DFT results

Ni1 P1 W1 in P-62m, uniaxial [0001] strain of -3.6%, laterally clamped; HSE; calculated bandgap 0.00 eV
Pd2 Pt1 Si4 Zr1 in Pm; OFR2 (remark: doubtful: it includes the strain energy of another functional's geometry); E_f -0.51 eV per atom
HfTi2PdNi3P4 in Pm, at 2 GPa; rev-vdW-DF2; mean density of states in a window of roughly ±0.4 eV centred on EF 0.375 states/eV per atom
Al3 Co2 in P-3m1, -2% (11-20) biaxial strain; MACE-MPA-0 (machine-learned potential); cell volume per atom 13.3 A^3/atom
Al1 Mo3 in Fm-3m, in the Fe3Al lattice; vdW-DF-cx; mean density of states in a window of roughly ±0.2 eV centred on EF 0.519 states/eV per atom; average Fermi velocity 6.357 10⁵ m/s
Fe4Ni3 in I4/mmm, -1.2% uniaxial strain along [001]; GGA-PBEsol; largest atomic spin magnetic moment 2.385 Bohr magnetons; strain energy per atom 1.218 meV/atom; uniaxial tensile stress (negative in compression) -2.722 GPa
B1 Fe4 U1 in P6/mmm; GGA-PBEsol (remark: doubtful); E_f -0.21 eV per atom
Cd4 Hg2 Se1 Te5 in Cm; GGA-PBEsol (remark: doubtful: the gap is so narrow that the bands may be crossed or inverted); calculated Eg (direct) 0.030 eV
Ca2 Mn1 S3 in C2/m, at 6 gigapascals; r²SCAN; effective mass of electrons 0.50 m0
Ga5 In1 P6 in Pmm2; PET-OMat-S (machine-learned potential); B0 72 GPa
VMo8 in I4/mmm, +0.8% biaxial strain in the (001) plane; GGA-PBEsol; mean density of states in a window of roughly ±0.2 eV centred on EF 0.565 states/eV per atom; strain energy per atom 2.911 meV/atom; mean in-plane normal stress in the tension-positive convention 4.046 GPa
Al1 B5 N4 P2 in R3, +1% (0001) biaxial strain; AM05; directionally averaged hole effective mass (harmonic mean) 0.850 m0
Al3 As2 Ga1 N1 P1 in Cm; HSE (remark: doubtful: it includes the strain energy of another functional's geometry); E_f -0.63 eV per atom
1T-niobium(IV) selenide, +1.2% [11-20] uniaxial strain; DFT-LDA; cell volume per atom 20.5 A^3/atom; vs observed: unstrained NbSe2 (P-6m2): volume = 21.56 Å³/atom (diffraction)
Ba1 Hg1 Pb1 Sr1 in F-43m; GGA-PBEsol; Voigt–Reuss–Hill shear modulus 18.79 GPa; VRH Young's modulus 46.86 GPa; elastic constant C11 51.71 GPa; elastic constant C12 20.44 GPa; elastic constant C44 21.24 GPa; isotropic Poisson ratio (VRH) 0.247
Co1 Mn1 Ni4 in Pm; HSE; mean density of states in a window of roughly ±0.2 eV centred on EF 0.230 states/eV per atom; spin polarization near EF -4.78 %; largest atomic spin magnetic moment 3.799 Bohr magnetons